RaFe2(P2O7)2 [P-1, No. 2]
functional: r2SCAN+U
average volume per atom: 13.8 Å³ per atom

Rb2MgGaSb2 [Ibam]
functional: r2SCAN+rVV10
average volume per atom: 33.3 Å³ per atom

LiFe2I6 [C2/c]
functional: r2SCAN+U+rVV10
average volume per atom: 38.3 Å³ per atom

KTl4Np3O12 [Im-3m, No. 229]
functional: r²SCAN
average volume per atom: 16.7 Å³ per atom

Mo2Pd5Pt5 [C2/m, No. 12]
functional: r²SCAN
average volume per atom: 15.1 Å³ per atom

Sc6Pt5Ga [P2/m, No. 10]
functional: r²SCAN
average volume per atom: 17.9 Å³ per atom

Zr6Al2P [P-62m, No. 189]
functional: r²SCAN
average volume per atom: 20.5 Å³ per atom

Ti6CoNi2 [Amm2, No. 38]
functional: r²SCAN
average volume per atom: 15.1 Å³ per atom

Cu2MnO5 [P-1, No. 2]
functional: r2SCAN+U
average volume per atom: 12.3 Å³ per atom

ZrIrAl5 [P4/mmm, No. 123]
functional: r²SCAN
average volume per atom: 17.0 Å³ per atom

Rb3AgMg2Cl8 [P-3m1]
functional: r2SCAN+rVV10
average volume per atom: 29.2 Å³ per atom

FeNi6Cu [P4/mmm, No. 123]
functional: r²SCAN
average volume per atom: 10.8 Å³ per atom

LiTlSnTe2 [C2/m, No. 12]
functional: r2SCAN+rVV10
average volume per atom: 31.6 Å³ per atom

Mn5Co6Sb [Immm, No. 71]
functional: r²SCAN
average volume per atom: 12.1 Å³ per atom

Ce2Te7O17Br2 [P2/c, No. 13]
functional: r²SCAN
average volume per atom: 18.1 Å³ per atom
measured: volume = 17.67 Å³/atom (100 K, diffraction)

SrScSi4 [Pbam, No. 55]
functional: r²SCAN
average volume per atom: 20.2 Å³ per atom

LaPt3B [Imma, No. 74]
functional: r²SCAN
average volume per atom: 18.0 Å³ per atom

Er2Te4SO14 [P-1]
functional: r²SCAN
average volume per atom: 14.2 Å³ per atom
measured: volume = 14.03 Å³/atom (100 K, diffraction)

HoMoC2 [Pnma, No. 62]
functional: r²SCAN
average volume per atom: 12.8 Å³ per atom

TaVRu [I4mm]
functional: r²SCAN
average volume per atom: 14.9 Å³ per atom

Sc2IrPd3Sn4 [P-4m2, No. 115]
functional: r²SCAN
average volume per atom: 20.7 Å³ per atom

BaRhSi [P4/nmm, No. 129]
functional: r2SCAN+rVV10
average volume per atom: 27.5 Å³ per atom

Li2Ni(CO3)2 [P21/c, No. 14]
functional: r2SCAN+U
average volume per atom: 10.0 Å³ per atom

Cu8Au [I4/mmm, No. 139]
functional: r²SCAN
average volume per atom: 12.2 Å³ per atom

Cs2Ca2NpS6 [C2/m, No. 12]
functional: r2SCAN+rVV10
average volume per atom: 30.8 Å³ per atom

Li3Sm2YTe6 [C2/m]
functional: r2SCAN+rVV10
average volume per atom: 29.1 Å³ per atom

Ac2MgHfO6 [P21/c, No. 14]
functional: r²SCAN
average volume per atom: 13.7 Å³ per atom

ThHfCo2H6 [R-3m, No. 166]
functional: r²SCAN
average volume per atom: 9.2 Å³ per atom

CeRhC2 [P43, No. 78]
functional: r²SCAN
average volume per atom: 14.7 Å³ per atom
measured: volume = 14.69 Å³/atom (diffraction)

La2Pt4As3P [P-4m2, No. 115]
functional: r²SCAN
average volume per atom: 19.4 Å³ per atom

BaNiIrGe2 [I-4m2, No. 119]
functional: r²SCAN
average volume per atom: 21.0 Å³ per atom

C20H12Br5I [P-1, No. 2]
functional: r2SCAN+rVV10
average volume per atom: 13.9 Å³ per atom